Calculated properties

tetragonal Co3Fe4 (space group I4/mmm) by EAM (force field) => volume 11 Å³/atom
orthorhombic Cs2Pd3S4 (space group Fmmm) by r²SCAN => volume 27 Å³/atom; vs experiment: Cs2Pd3S4 (C2/m): volume = 25.94 Å³/atom (diffraction)
trigonal Pd2Se3Sn (space group P-3m1) by GGA-PBEsol => volume 20 Å³/atom
monoclinic HfMo2TiV3 (space group C2/m) by GGA-PBEsol => volume 15 Å³/atom
tetragonal Ag3IrY4 (space group P4/mmm) by PET-OMat-S (machine-learned potential) => volume 23 Å³/atom
orthorhombic O4PtSn (space group Cmmm) by GGA-PBEsol => volume 11 Å³/atom
trigonal AgAu2C3Ni9 (space group P-3m1) by optPBE-vdW => volume 12 Å³/atom
La5ScAs2S (space group Cm) by GGA-PBEsol => volume 27 Å³/atom
CsLi3Ta2Nb2S12 (space group C2/m) by MACE-MPA-0 (machine-learned potential) => volume 21 Å³/atom
NiPdGe2 (space group Pmn21) by r²SCAN => volume 15 Å³/atom
monoclinic Al5Ni2 (space group C2/c) by GGA-PBEsol => volume 14 Å³/atom
monoclinic GePdPt2 (space group C2/m) by PET-OMAD-S (machine-learned potential) => volume 15 Å³/atom
Ti2Pd2GaSb (space group I-42d) by SevenNet-0 (machine-learned potential) => volume 19 Å³/atom
orthorhombic AlAs2B4Sb3 (space group Imm2) by r²SCAN => volume 18 Å³/atom
orthorhombic Co2Fe3MnNi4 (space group Pmm2) by HSE (remark: doubtful: it relaxed to a cell whose proportions differ from the given one's by over 8%) => volume 12 Å³/atom
Ba2PN3 (space group Cmcm) by GGA-PBEsol => volume 17 Å³/atom